{"formula": "ZnO (zinc oxide)", "sg": "No. 194", "measured": "ZnO (P63mc): volume 11.90 Å³/atom (293 K, diffraction)", "xc": "rev-vdW-DF2", "remark": "doubtful", "volume [Å³/atom]": 14}